{"formula": "PtPdLaGe2", "sg": "I-4m2", "case": "constrained to the CaPdPtGe2 lattice", "xc": "hybrid DFT (HSE06)", "calculated band gap [eV]": 0.0}
{"formula": "PtCo3Fe", "sg": "P21/m", "case": "under 12 GPa pressure", "xc": "hybrid DFT (HSE06)", "remark": "doubtful", "spin polarization near the Fermi level [%]": -34.61}
{"formula": "rock-salt ZnO", "sg": "Fm-3m", "case": "-0.75% uniaxial strain along [001]", "observed": "unstrained ZnO (rock salt, Fm-3m): density 6.91 g/cm³", "xc": "hybrid DFT (HSE06)", "crystallographic density D_x [g/cm^3]": 6.934, "avg. NN distance r_NN [angstrom]": 2.121, "d_min(O–first shell) [angstrom]": 2.121, "longest O–neighbour distance in the first coordination sphere [angstrom]": 2.143, "⟨ε_⊥⟩ [%]": 0.289}
{"formula": "elpasolite cesium sodium indium chloride", "xc": "DFT (r2SCAN)", "VRH Poisson's ratio": 0.255, "polycrystalline longitudinal sound velocity [km/s]": 3.410, "isotropic aggregate V_S [km/s]": 1.957, "Debye characteristic temperature from elastic data [K]": 209.3}
{"formula": "C18H12", "sg": "C2/c", "case": "at 1.5 GPa", "xc": "DFT (LDA)", "effective mass of electrons [m_e]": 1.09}
{"formula": "ordered BBr1.5I1.5", "sg": "Pm", "case": "under 2 GPa pressure", "xc": "vdW-DF3-opt1", "calculated direct band gap [eV]": 2.552}
{"formula": "AgAu8", "sg": "I4/mmm", "xc": "SevenNet-l3i5 (machine-learned potential)", "remark": "without LO-TO splitting", "highest phonon wavenumber at q = 0 (without LO–TO splitting) [cm^-1]": 127}
{"formula": "Pd7Pt3Fe2", "sg": "C2/m", "case": "sheared by +3.6% between the [010] and [100] axes", "xc": "hybrid DFT (HSE06)", "magnetic moment per atom [μ_B/atom]": 0.9}
{"formula": "HgGaSe2", "sg": "I4/mcm", "xc": "DFT-PBEsol", "density of states N(E) averaged over approximately E_F ± 0.2 eV [states/eV per atom]": 0.429}
{"formula": "stannite HgCu2GeS4", "observed": "volume 19.84 Å³/atom (diffraction)", "xc": "hybrid DFT (HSE06)", "average volume per atom [Å3/atom]": 20}
{"formula": "Mn6S4SeTe", "sg": "Cm", "xc": "hybrid DFT (HSE06)", "remark": "not the ground state", "maximum local spin moment [μB]": 4.580}
{"formula": "C2H6Hg", "sg": "P21/c", "case": "under 1 GPa pressure", "xc": "rVV10", "calculated band gap [eV]": 3.6}
{"formula": "AlInCu2O4", "sg": "P2/m", "xc": "BLYP", "calculated band gap [eV]": 1.2}
{"formula": "C12H36Cl12O6S6Tc3", "sg": "P-1", "xc": "BEEF-vdW", "average volume per atom [Å3/atom]": 15}
{"formula": "MoSnSe4", "sg": "Imm2", "xc": "r2SCAN+rVV10", "average volume per atom [Å3/atom]": 25}
{"formula": "PbBa2Te3", "sg": "P-3m1", "xc": "DFT (LDA)", "effective mass of electrons [m_e]": 0.24}
{"formula": "InCd2LiSe4", "sg": "I-42m", "case": "biaxial ε_∥ = +1.5%, (001) plane", "xc": "DFT-PBEsol", "average volume per atom [Å3/atom]": 27}
{"formula": "In3AlRh2Cu2Fe4Hf4", "sg": "Fmm2", "case": "biaxially strained by +1% in the (001) plane, cell otherwise fixed", "xc": "CHGNet 0.3.0 (machine-learned potential)", "elastic strain energy [meV atom⁻¹]": 2.688, "average in-plane stress (tensile positive) [GPa]": 2.784}
{"formula": "CdAu2SiSe4", "sg": "I-42m", "xc": "MS0", "E_f [eV atom⁻¹]": -0.2}
{"formula": "AlW5", "sg": "C2/m", "xc": "hybrid DFT (HSE06)", "bulk modulus [GPa]": 276}
{"formula": "AgH4C2N3Se2", "sg": "P21/c", "xc": "SevenNet-0+D3(BJ) (machine-learned potential)", "remark": "without LO-TO splitting", "highest phonon wavenumber at q = 0 (without LO–TO splitting) [cm^-1]": 3433}
{"formula": "AlIn6P3As4", "sg": "R3m", "xc": "mBEEF", "average volume per atom [Å3/atom]": 21}
{"formula": "In2Al5Sb6As", "sg": "R3m", "case": "-3% biaxial strain in the (0001) plane", "xc": "hybrid DFT (HSE06)", "strain component in the direction normal to (0001) [%]": 1.697}
{"formula": "HgZnCuBSe4", "sg": "I-4", "xc": "DFT-PBEsol", "average volume per atom [Å3/atom]": 21}